Calculated properties

According to PET-OMat-S (machine-learned potential), MgTi3Ru4 (R-3m, #166) has a V/N of 14.7 Å^3/atom.
According to DFT-PBEsol, Ba2SrIrS6 (Fm-3m) has a V/N of 25.3 Å^3/atom.
According to PET-OMat-S+D3(BJ) (machine-learned potential), Ti3PtS8 (R-3m, #166) has a V/N of 18.8 Å^3/atom.
According to LAK, VFe3 (Pm-3n, #223) (remark: doubtful) has a V/N of 13.3 Å^3/atom.
At the r2SCAN+D4 level, Al7PAs2Sb4 (R3m, #160) (at 6 GPa) shows a V/N of 24.0 Å^3/atom.
At the DFT-PBEsol level, Co7Ag (P-6m2, #187) shows a V/N of 11.1 Å^3/atom.
At the r2SCAN+SOC level, Mg2TiNbIr2Zn2 (P-4m2, #115) shows a V/N of 15.4 Å^3/atom.
At the MACE-MPA-0 (machine-learned potential) level, Nb4MoGa (P4/mcc, #124) shows a V/N of 17.7 Å^3/atom.
At the mBEEF level, Ga4NAs2P (R3m) (at 7.5 GPa) shows a V/N of 17.8 Å^3/atom.
According to r2SCAN+rVV10, GaIn3N2Sb2 (Pm, #6) has a V/N of 20.8 Å^3/atom.
At the DFT-PBEsol level, ilmenite-type ZnGeO3 (R-3, #148) shows a V/N of 9.9 Å^3/atom.
According to DFT-PBEsol, Ba2CoZnN (P4/mmm) has a V/N of 22.7 Å^3/atom.
According to MACE-MPA-0 (machine-learned potential), Ru3AgCu2 (P3m1, #156) has a V/N of 13.9 Å^3/atom.
At the r2SCAN+rVV10 level, W2TiMoTe8 (P3m1, #156) shows a V/N of 26.3 Å^3/atom.
According to optB88-vdW, 4H-Ge (P63/mmc) has a V/N of 24.2 Å^3/atom. Experimentally, Ge (Fd-3m) has a volume of 22.63 Å³/atom (diffraction).
According to DFT-PBEsol, Tl2AgSb (Amm2, #38) has a V/N of 27.7 Å^3/atom.
According to DFT-PBEsol, CeSF (P4/nmm) (+0.75% biaxial strain in the (001) plane) has a V/N of 17.5 Å^3/atom. When unstrained CeSF (P4/nmm) is measured, the volume is 18.45 Å³/atom (diffraction).
At the DFT-PBEsol level, FeCoSi (P3m1, #156) shows a V/N of 10.6 Å^3/atom.
At the DFT (r2SCAN) level, Pb5SnS3Te3 (P3m1, #156) ([0001] axis strained uniaxially by +1.2%) shows a V/N of 30.3 Å^3/atom.
At the DFT-PBEsol level, Ga2AlPTe3 (Cm, #8) shows a V/N of 27.0 Å^3/atom.
At the SevenNet-0 (machine-learned potential) level, CoNiIr (P3m1) shows a V/N of 12.4 Å^3/atom.
According to DFT-PBEsol, Ag3BiSe4 (Pc, #7) has a V/N of 27.1 Å^3/atom.
According to hybrid DFT (HSE06), ZnGeS3 (R-3) has a V/N of 20.7 Å^3/atom.
At the DFT-PBEsol level, Ag3PS4 (P-43m) shows a V/N of 20.9 Å^3/atom. Measurements on Ag3PS4 (Pmn21) find a volume of 21.32 Å³/atom (diffraction).
According to MACE-MPA-0 (machine-learned potential), Sn3GeO8 (Immm, #71) has a V/N of 11.8 Å^3/atom.
At the DFT-PBEsol level, Hf3WN6 (Cmc21, #36) shows a V/N of 11.9 Å^3/atom.
According to SevenNet-l3i5 (machine-learned potential), Np (P4/nmm, #129) (+2.4% (001) biaxial strain) has a V/N of 18.6 Å^3/atom. Experimentally, unstrained Np (Pnma) has a volume of 19.22 Å³/atom (diffraction).
According to MACE-MPA-0 (machine-learned potential), SrPbMo2O8 (I-4, #82) ([001] axis strained uniaxially by +1.6%) has a V/N of 15.7 Å^3/atom.
At the DFT-PBEsol level, In6N4PAs (P3m1, #156) shows a V/N of 18.8 Å^3/atom.
According to DFT-PBEsol, ScRhGaAl4 (P4/mmm, #123) has a V/N of 16.6 Å^3/atom.
According to hybrid DFT (HSE06), anticotunnite Li2O ([001] axis strained uniaxially by -0.75%) has a V/N of 7.5 Å^3/atom. In experiments on unstrained Li2O (Fm-3m), the volume is 8.19 Å³/atom (diffraction).
At the PET-OMAD-S (machine-learned potential) level, WTa (Cmme, #67) shows a V/N of 16.6 Å^3/atom.